DFT results

WSiC$_2$ (space group P6$_3$mc), ε$_{biax}$ = -3% in the (11$\bar{2}$0) plane
functional: PET-OMat-S (machine-learned potential)
volume: 11 Å³/atom

Mg$_2$Hg$_4$Se$_3$Te$_3$ (space group P3m1)
functional: DFT-PBE
volume: 33 Å³/atom

In$_2$Hf$_2$O$_7$ (space group C2/m)
functional: MACE-MPA-0 (machine-learned potential)
volume: 16 Å³/atom

SnBiBr (space group P3m1)
functional: rVV10
volume: 31 Å³/atom

LaHg$_2$ (space group P6/mmm)
functional: DFT-PBE
volume: 27 Å³/atom
observed: volume 25.83 Å³/atom (diffraction)

Na2Li2SSe (space group R3m)
functional: DFT (LDA)
volume: 20 Å³/atom

NbAl2 (space group Fm-3m)
functional: revTPSS
volume: 20 Å³/atom

ordered W$_{0.75}$Mo$_{0.25}$Ge$_{0.75}$Si$_{1.25}$ (space group Cm), uniaxial [001] strain of +0.8%
functional: CHGNet 0.3.0 (machine-learned potential)
volume: 15 Å³/atom